First-principles data

- C24H20Si (P-42_1c): r2SCAN+D3(BJ) CBM effective mass 1.83 m_0
- NiAgPd2In2 (P3m1), -2% biaxial strain in the (11-20) plane: PBEsol V/N 15.5 A^3/atom
- C6H5NTe3 (P2_1/m), 1 GPa: HSE06+D3(BJ) (remark: doubtful) density of states N(E) averaged over approximately EF ± 0.4 eV 0.080 states/eV per atom
- CdZn3Se4 (P-4m2): HSEsol computed band gap 2.00 eV; vs observed: CdZn3Se4 (alloy, F-43m): band gap 2.46 eV (film, 15 K, photoluminescence)